Calculated properties

Cs2LaBiS4 in P2/m | r²SCAN+D4 | formation energy per atom: -1.60 eV/atom
ZrAs2O6F2 in #164 | AK13 (remark: doubtful) | average electron effective mass: 0.96 m_e
SrAg4 in #139 | AM05 | DOS within ~0.2 eV of EF: 0.333 states/eV per atom
AgMg2GaO4 in #121, applied [001]–[100] shear of +2.25% | r2SCAN meta-GGA | calculated min. direct gap: 1.857 eV
HfCoNiGa in Imm2 | AM05 | DOS within ~0.4 eV of EF: 0.794 states/eV per atom
ScAu4 in #87 | HSE06 hybrid DFT | DOS within ~0.4 eV of EF: 0.226 states/eV per atom | highest Gamma-point phonon wavenumber of the calculated cell: 224.3 cm-1
KNbSe2 in #194 | r2SCAN meta-GGA | cell volume per atom: 22.9 Å³/atom [lab value: volume = 22.34 Å³/atom (diffraction)]
SrCa2SSe2 in #71, -3.6% biaxial strain in (001), no Poisson relaxation | r²SCAN+D3(BJ) | calculated energy gap: 2.25 eV
HfPtNiGa in #216 | HSE06 hybrid DFT | calculated energy gap: 0.00 eV
TiClI3 in #186, under 6 GPa | optB88-vdW (remark: without LO-TO splitting) | top zone-centre optical mode: 468 cm-1
WNbC2 in #38 | DFT (PBEsol) | DOS within ~0.2 eV of EF: 0.607 states/eV per atom
FeIrCu2 in #99 | PET-OMat-S (machine-learned potential) (remark: not the ground state) | Hill shear modulus: 92.28 GPa | E_VRH: 216.9 GPa | single-crystal elastic constant C11: 254.8 GPa | single-crystal elastic constant C12: 11.61 GPa | single-crystal elastic constant C13: 81.56 GPa | single-crystal elastic constant C33: 148.6 GPa
Cd4HgO5 in I4/m | r2SCAN meta-GGA | a: 7.516 Å | c: 4.709 Å | ρ: 9.117 g/cm³ | average nearest-neighbour interatomic distance: 2.327 Å
AgPbIrH6 in #156 | DFT (PBEsol) | calculated energy gap: 1.39 eV
HgPb2I4 in #12 | r2SCAN meta-GGA | cell volume per atom: 51.5 Å³/atom
LaHgAsO in P4/nmm | r2SCAN meta-GGA | average electron effective mass: 0.22 m_e